Calculated properties

At the PET-MAD-S 1.6 (machine-learned potential) level, Ca2La2IrRu3Sn4 (Fmm2) shows a shear modulus (VRH average) of 29.23 GPa, a VRH Young's modulus of 75.57 GPa, a maximum zone-centre phonon frequency ω_max of the modelled cell of 211.0 1/cm, a mixing energy relative to CaLaRu2Sn2 and CaLaIr2Sn2 in the P4mm structure of -11.26 meV atom⁻¹, a ν_VRH of 0.292 and a longitudinal acoustic velocity (polycrystalline average) of 3.640 km s⁻¹.

At the SCAN+rVV10 level, Li3HfZr2Se6 (P-31m) shows an average DOS within approximately ±0.4 eV of the Fermi level of 0.383 states/eV per atom and a mixing energy relative to LiZrSe2 and LiHfSe2 in the P-3m1 structure of -1.197 meV atom⁻¹.

According to AM05, In2GaAlP2As2 (Cm) (remark: doubtful: it includes the strain energy of another functional's geometry) has a mixing energy relative to In3AlP2As2 and Ga3AlP2As2 in the Cm structure of 20.21 meV atom⁻¹.

According to SevenNet-0 (machine-learned potential), AlGaSe5 (I-4) has a formation enthalpy of -0.47 eV/atom.

According to r2SCAN, Cu2In (Cmcm) (+1% biaxial strain in the (001) plane) (remark: without LO-TO splitting) has a top zone-centre optical mode of 221 1/cm.

According to MACE-MPA-0+D3(BJ) (machine-learned potential), NaAgNb6O16 (C2) has a speed of sound (shear waves, polycrystal) of 3.091 km s⁻¹ and a θD from elastic constants of 441.1 K.

According to PET-OMat-S (machine-learned potential), CdTi2Mo (P4/mmm) has an elastic stiffness c44 of 34.62 GPa, a ν_VRH of 0.337, a longitudinal acoustic velocity (polycrystalline average) of 4.748 km s⁻¹, a speed of sound (shear waves, polycrystal) of 2.355 km s⁻¹ and a θD from elastic constants of 302.6 K.

According to PBEsol, AgGaSiSe4 (I-4) (on the lattice of AgInSiSe4) has a lowest zone-center optical phonon frequency (negative if imaginary) of 51.33 1/cm, an ε∞ (isotropic average) of 8.228, a zero-frequency electronic refractive index (directional average) of 2.869 and a birefringence Δn (ne − no) of 0.053.

At the PBEsol level, TiPt4Al (Cmmm) (remark: without LO-TO splitting) shows a top zone-centre optical mode of 361 1/cm.

At the PBEsol+SOC level, CaCo2O6 (P-31m) shows an average DOS within approximately ±0.2 eV of the Fermi level of 0.556 states/eV per atom, a maximum spin magnetic moment on a single atom of 1.089 Bohr magnetons and a maximum absolute site-resolved orbital moment m_orb of 0.025 Bohr magnetons.

At the PBEsol level, LaYSeTe (R3m) shows an average DOS within approximately ±0.2 eV of the Fermi level of 0.474 states/eV per atom, a mean magnitude of the group velocity on the Fermi surface of 4.384 10⁵ m/s, a shear modulus (VRH average) of 30.49 GPa, a VRH Young's modulus of 80.04 GPa, an elastic stiffness c11 of 108.7 GPa and an elastic stiffness c12 of 39.79 GPa.

According to PBEsol, GeSi3 (Pmmn) (+3% biaxial strain in the (001) plane) has a ΔE vs. the undeformed cell of 17.35 meV atom⁻¹ and an avg. in-plane stress (+ = tension) of 4.265 GPa.

According to LDA, SrCaO4 (P2/c) has a direction-averaged hole mass mh (harmonic mean) of 1.467 m₀.

According to PBEsol, t-ZrO2 (-1% biaxial strain in the (100) plane) (remark: without LO-TO splitting) has a top zone-centre optical mode of 656 1/cm. As measured, unstrained ZrO2 (tetragonal, P42/nmc) has a highest zone-centre phonon of 648 cm⁻¹ (powder, Raman spectroscopy).

At the vdW-DF2 level, Ru3Al5 (P2/m) shows an average volume per atom of 17.1 Å³ per atom.

At the PBEsol level, CuAl3 (C2/m) shows an EPC constant λ of 0.410 and a conduction-electron mean free path at room temperature of 14.23 nm.

According to r2SCAN, Pb4Se2STe (Cm) (+2% uniaxial strain along [001]) has a ΔE vs. the undeformed cell of 1.128 meV atom⁻¹ and an axial stress under uniaxial loading (tensile positive) of 0.571 GPa.

According to HSEsol, Sc6Sn2C (Fm-3m) has an average DOS within approximately ±0.2 eV of the Fermi level of 0.819 states/eV per atom.

According to optB88-vdW, AgLu2AsSe2 (I-4m2) has a θD from elastic constants of 85.32 K.

According to r2SCAN, Ba3SrPb2S8 (C2) (on the lattice of Ba3SrSn2S8) has a mean NN distance of 2.651 Å and an average Pb-site bond length (4 nearest neighbors) of 2.509 Å.

According to SOGGA, MnCo (Pmma) (at 2 GPa) (remark: without LO-TO splitting) has a top zone-centre optical mode of 335 1/cm.

At the PBEsol level, MgAg2TiSe4 (I-4) (+0.75% shear strain between [110] and [001]) shows a ΔE vs. the undeformed cell of 0.050 meV atom⁻¹ and a shear component of the stress tensor of 0.085 GPa.

According to SOGGA, HgZn4SSe4 (R3m) has an average volume per atom of 22.7 Å³ per atom.

According to MACE-MPA-0 (machine-learned potential), Sr2ScNbO6 (C2/m) has a shear modulus (VRH average) of 75.38 GPa, a VRH Young's modulus of 192.3 GPa, a ν_VRH of 0.275, a longitudinal acoustic velocity (polycrystalline average) of 6.971 km s⁻¹, a speed of sound (shear waves, polycrystal) of 3.881 km s⁻¹ and a θD from elastic constants of 539.4 K.